{"formula": "CdHgZnSe₃", "sg": "Imm2", "xc": "PBEsol", "isotropic shear modulus μ (Hill approximation) [GPa]": 17.70, "Young's modulus E in the Hill approximation [GPa]": 48.01, "polycrystalline Poisson's ratio ν (Hill average)": 0.356, "longitudinal sound speed in the polycrystalline material [km/s]": 3.507, "transverse wave speed cT in a polycrystalline solid [km/s]": 1.657, "elastic-constant Debye temperature TD [K]": 186.4}
{"formula": "HfTiGe2", "sg": "Cmmm", "case": "+3% uniaxial strain along [010], other dimensions held", "xc": "vdW-DF-C09", "DOS within ~0.2 eV of EF [states/eV per atom]": 0.475, "strain energy [meV per atom]": 6.686, "uniaxial stress (tension positive) [GPa]": 3.731}
{"formula": "RbAlPBr", "sg": "Cc", "xc": "PBEsol", "length of lattice vector a [Å]": 7.606, "lattice parameter b [Å]": 12.03, "unit cell dimension c [Å]": 5.903, "density ρ [g/cm^3]": 2.976, "average nearest-neighbor distance [Å]": 2.650, "lattice angle β of the conventional cell [deg]": 112.7}
{"formula": "RuNi₃GeSi₃", "sg": "Pm", "xc": "PBE", "ΔHf [eV atom⁻¹]": -0.46}
{"formula": "Ag₃PO₄", "sg": "C2/c", "case": "biaxial ε∥ = -2%, (010) plane", "xc": "PBE", "reciprocal of the direction-averaged inverse hole effective mass [m_0]": 1.604, "strain energy [meV per atom]": 2.442, "average of the two in-plane principal stresses (tension taken as positive) [GPa]": -1.217}
{"formula": "HfTi₃Si₂Ge₂", "sg": "Pm", "xc": "r²SCAN", "distance from germanium to the closest atom in its first coordination shell [Å]": 2.571, "maximum first-shell bond length around germanium [Å]": 2.988}
{"formula": "Ti8CN3", "sg": "C222", "case": "at 4 GPa", "xc": "PBEsol", "length of lattice vector a [Å]": 5.808, "lattice parameter b [Å]": 8.712, "unit cell dimension c [Å]": 5.810, "density ρ [g/cm^3]": 4.936, "average nearest-neighbor distance [Å]": 2.034, "distance from carbon to the closest atom in its first coordination shell [Å]": 2.049}
{"formula": "rhombohedral GaLaO₃", "case": "+2.4% biaxial (0001) strain at constant perpendicular cell length", "xc": "HSE06@PBE", "calculated direct band gap [eV]": 4.309, "experimental value": "unstrained GaLaO3 (Pnma): band gap 4.4 eV"}
{"formula": "Y2ScInN4", "sg": "I-4m2", "case": "+4.5% biaxial strain in the (001) plane", "xc": "r2SCAN+D3(BJ)", "remark": "doubtful", "average high-frequency dielectric constant": 8.629}
{"formula": "Sr2CP2Cl2", "sg": "C2/m", "case": "-1% biaxial strain in the (001) plane", "xc": "PET-OMat-S+D3(BJ) (machine-learned potential)", "lowest optical phonon frequency at Γ (imaginary shown as negative) [cm-1]": 46.34}
{"formula": "Ti₃Bi", "sg": "P6₃/mmc", "xc": "WC", "calculated energy gap [eV]": 0.00, "experimental value": "Ti3Bi (phase not stated): band gap 0 eV (a metal, no gap)"}
{"formula": "CuSnO₂", "sg": "P4mm", "xc": "LDA", "average electron speed at the Fermi level [10⁵ m/s]": 3.444}